First-principles data

Q: What does MACE-MPA-0 (machine-learned potential) give for orthorhombic Mn2Fe5Co in Imm2?
A: The G_H is 64.81 GPa, the E_VRH is 162.7 GPa, the Poisson's ratio (Voigt–Reuss–Hill average) is 0.255, the longitudinal sound speed in the polycrystalline material is 4.804 km s⁻¹, the S-wave velocity of the polycrystalline material is 2.756 km s⁻¹ and the Debye temperature Θ_D from the average sound velocity is 411.1 K.

Task: estimate the PET-OMat-S (machine-learned potential) result for hexagonal Hf6Bi2As in P-62m.
Answer: G_H 27.44 GPa, E_VRH 75.75 GPa, elastic stiffness coefficient c11 129.8 GPa, elastic stiffness coefficient c12 99.05 GPa, elastic stiffness coefficient c13 93.48 GPa and elastic stiffness coefficient c33 118.5 GPa

Task: estimate the PET-OMat-S (machine-learned potential) result for tetragonal Sc3Pt2In in P4/mmm.
Answer: G_H 40.41 GPa, E_VRH 106.8 GPa, elastic stiffness coefficient c11 155.9 GPa, elastic stiffness coefficient c12 74.71 GPa, elastic stiffness coefficient c13 81.36 GPa and elastic stiffness coefficient c33 117.5 GPa

Task: estimate the PET-OMAD-S (machine-learned potential) result for rhombohedral SbBPAs in R3m.
Answer: G_H 27.09 GPa, E_VRH 71.47 GPa, elastic stiffness coefficient c11 182.5 GPa, elastic stiffness coefficient c12 80.41 GPa, elastic stiffness coefficient c13 10.96 GPa and elastic stiffness coefficient c33 89.50 GPa

Task: estimate the DFT (PBEsol) result for CaCdOS in P63mc (on the lattice of CaZnOS).
Answer: G_H 25.69 GPa, E_VRH 71.84 GPa, elastic stiffness coefficient c11 162.3 GPa, elastic stiffness coefficient c12 101.2 GPa and elastic stiffness coefficient c13 101.3 GPa

Task: estimate the CHGNet 0.3.0 (machine-learned potential) result for Na3CrO4 in I-42m.
Answer: G_H 6.97 GPa, E_VRH 19.64 GPa, elastic stiffness coefficient c11 74.73 GPa, elastic stiffness coefficient c12 15.15 GPa, elastic stiffness coefficient c13 22.10 GPa and elastic stiffness coefficient c33 58.21 GPa

Task: estimate the PBEsol+U result for rhombohedral CaNiF6 in R-3.
Answer: G_H 21.02 GPa, E_VRH 55.85 GPa, elastic stiffness coefficient c11 85.70 GPa, elastic stiffness coefficient c12 34.66 GPa and elastic stiffness coefficient c13 41.42 GPa

Q: What does PET-OMat-S (machine-learned potential) give for ZrMnPt2 in P4/mmm?
A: The G_H is 78.83 GPa, the E_VRH is 196.8 GPa, the elastic stiffness coefficient c11 is 181.9 GPa, the elastic stiffness coefficient c12 is 74.26 GPa, the elastic stiffness coefficient c13 is 108.4 GPa and the elastic stiffness coefficient c33 is 264.8 GPa.

Task: estimate the PET-OMAD-S (machine-learned potential) result for monoclinic GaAlBAs3 in Cm.
Answer: G_H 48.76 GPa, E_VRH 122.0 GPa, Poisson's ratio (Voigt–Reuss–Hill average) 0.251, Vickers hardness (empirical model) 7.363 GPa, longitudinal sound speed in the polycrystalline material 5.561 km s⁻¹ and S-wave velocity of the polycrystalline material 3.207 km s⁻¹

Task: estimate the r2SCAN+D3(BJ) result for SrAt2 in P-3m1 (on the lattice of CaAt2).
Answer: G_H 8.91 GPa, E_VRH 23.48 GPa, elastic stiffness coefficient c11 34.84 GPa, elastic stiffness coefficient c12 13.58 GPa and elastic stiffness coefficient c13 15.54 GPa

Task: estimate the MACE-MPA-0 (machine-learned potential) result for tetragonal Mn3FeNi2 in P4/mmm.
Answer: G_H 63.35 GPa, E_VRH 165.2 GPa, elastic stiffness coefficient c11 164.1 GPa, elastic stiffness coefficient c12 125.2 GPa, elastic stiffness coefficient c13 127.4 GPa and elastic stiffness coefficient c33 177.9 GPa

Q: What does MACE-MPA-0 (machine-learned potential) give for trigonal MgPbSnSe3 in P3m1 (on the lattice of MgPbSnS3)?
A: The G_H is 27.24 GPa, the E_VRH is 73.48 GPa, the elastic stiffness coefficient c11 is 112.2 GPa, the elastic stiffness coefficient c12 is 49.82 GPa, the elastic stiffness coefficient c13 is 74.51 GPa and the elastic stiffness coefficient c33 is 112.9 GPa.

Task: estimate the SevenNet-0 (machine-learned potential) result for monoclinic AgAuGeO2 in C2/c (remark: doubtful: it relaxed to a cell whose proportions differ from the given one's by over 8%).
Answer: G_H 9.52 GPa, E_VRH 26.36 GPa, Poisson's ratio (Voigt–Reuss–Hill average) 0.385, longitudinal sound speed in the polycrystalline material 2.486 km s⁻¹, S-wave velocity of the polycrystalline material 1.077 km s⁻¹ and Debye temperature Θ_D from the average sound velocity 142.1 K

Q: What does DFT (LDA) give for monoclinic MnGeCl4 in C2/m?
A: The G_H is 13.24 GPa, the E_VRH is 34.21 GPa, the maximum site-projected spin moment is 4.723 μB and the Poisson's ratio (Voigt–Reuss–Hill average) is 0.292.

Task: estimate the EAM (force field) result for trigonal Co2NiCu3 in P3m1.
Answer: G_H 60.38 GPa, E_VRH 158.5 GPa, elastic stiffness coefficient c11 242.3 GPa, elastic stiffness coefficient c12 120.5 GPa, elastic stiffness coefficient c13 71.10 GPa and elastic stiffness coefficient c33 261.0 GPa

Q: What does PET-OMat-S (machine-learned potential) give for rhombohedral ScCuAl4Ge2 in R-3m?
A: The G_H is 45.80 GPa, the E_VRH is 115.8 GPa, the elastic stiffness coefficient c11 is 149.8 GPa, the elastic stiffness coefficient c12 is 54.80 GPa, the elastic stiffness coefficient c13 is 48.77 GPa and the elastic stiffness coefficient c33 is 133.9 GPa.

Task: estimate the vdW-DF2 result for cubic barium aluminum niobate in Fm-3m.
Answer: G_H 85.27 GPa, E_VRH 214.7 GPa, elastic stiffness coefficient c11 214.4 GPa, elastic stiffness coefficient c12 115.2 GPa and elastic stiffness coefficient c44 122.6 GPa

Task: estimate the DFT (PBEsol) result for HgMg3S3Te in R3m.
Answer: G_H 14.41 GPa, E_VRH 39.49 GPa, elastic stiffness coefficient c11 77.74 GPa, elastic stiffness coefficient c12 40.69 GPa and elastic stiffness coefficient c13 35.04 GPa

Task: estimate the rVV10 result for triclinic C4H5BrAtN3 in P-1.
Answer: G_H 5.47 GPa, E_VRH 14.53 GPa and Poisson's ratio (Voigt–Reuss–Hill average) 0.328

Q: What does PET-OMat-S+D3(BJ) (machine-learned potential) give for trigonal Ga5Al3TeSe7 in P3m1?
A: The G_H is 15.76 GPa, the E_VRH is 40.15 GPa, the elastic stiffness coefficient c11 is 86.66 GPa, the elastic stiffness coefficient c12 is 25.08 GPa, the elastic stiffness coefficient c13 is 11.10 GPa and the elastic stiffness coefficient c33 is 32.93 GPa.

Task: estimate the PET-OMat-S (machine-learned potential) result for rhombohedral Sn2Si7C in R3m.
Answer: G_H 48.86 GPa, E_VRH 121.6 GPa, elastic stiffness coefficient c11 145.8 GPa, elastic stiffness coefficient c12 44.08 GPa, elastic stiffness coefficient c13 39.75 GPa and elastic stiffness coefficient c33 175.2 GPa

Task: estimate the MACE-MPA-0 (machine-learned potential) result for monoclinic K4IrS4 in C2/m (remark: not the ground state).
Answer: G_H 8.44 GPa, E_VRH 22.10 GPa, Poisson's ratio (Voigt–Reuss–Hill average) 0.310, longitudinal sound speed in the polycrystalline material 3.216 km s⁻¹, S-wave velocity of the polycrystalline material 1.688 km s⁻¹ and Debye temperature Θ_D from the average sound velocity 181.5 K

Q: What does PET-OMat-S (machine-learned potential) give for cubic barium metatitanate in Pm-3m (at 12 GPa)?
A: The G_H is 125.2 GPa, the E_VRH is 313.6 GPa, the elastic stiffness coefficient c11 is 366.1 GPa, the elastic stiffness coefficient c12 is 132.8 GPa, the elastic stiffness coefficient c44 is 131.3 GPa and the Poisson's ratio (Voigt–Reuss–Hill average) is 0.252.
In experiments on BaTiO3 (P4mm) at ambient pressure, the Poisson's ratio is 0.31 (polycrystal). In experiments on BaTiO3 (cubic, Pm-3m) at ambient pressure, the Young's modulus is 120 GPa (ceramic, above Tc), the C11 is 214 GPa, the C12 is 140 GPa and the C44 is 108 GPa (single crystal, paraelectric phase). In experiments on BaTiO3 (tetragonal, P4mm) at ambient pressure, the shear modulus is 67 GPa (polycrystal, 293 K).

Q: What does MACE-MPA-0 (machine-learned potential) give for tetragonal Ca4Rh2Au2CN in I4/mmm?
A: The G_H is 31.97 GPa, the E_VRH is 84.05 GPa, the elastic stiffness coefficient c11 is 84.94 GPa, the elastic stiffness coefficient c12 is 49.98 GPa, the elastic stiffness coefficient c13 is 52.66 GPa and the elastic stiffness coefficient c33 is 280.9 GPa.